Simulation summary

PtIrGeSi (space group Pmn21), +2% uniaxial strain along [010], other dimensions held by PBEsol -> average nearest-neighbor distance ⟨d_NN⟩ 2.445 Å, distance from platinum to the closest atom in its first coordination shell 2.466 Å, largest Pt–ligand distance in the first coordination shell 3.015 Å
AgInCl4 (space group C2/m, No. 12), (100) in-plane biaxial strain of +0.75% by LDA (remark: without LO-TO splitting) -> highest phonon wavenumber at q = 0 (without LO–TO splitting) 291 cm-1
Zr3N (space group R-3c, No. 167) by PBEsol -> bulk modulus 142 GPa
Li7SbO6 (space group R3, No. 146) by HSE06@PBE -> calculated lowest direct bandgap 5.561 eV
AgInBi (space group Imm2), +2% uniaxial strain along [010] by PBEsol -> calculated energy gap 0.00 eV
α-quartz SiO2 (space group P3221, No. 154) by LDA -> volume per atom 11.5 Å3/atom [measured: volume 12.62 Å³/atom (diffraction)]
B20 CoSi (space group P213) by GFN1-xTB (tight binding) -> volume per atom 11.5 Å3/atom
Ba2PCl (space group R-3m, No. 166), +1.6% strain applied along the [11-20] axis by revPBE+D3(BJ) -> volume per atom 35.1 Å3/atom [measured: unstrained Ba2PCl (R-3m): volume 35.15 Å³/atom (diffraction)]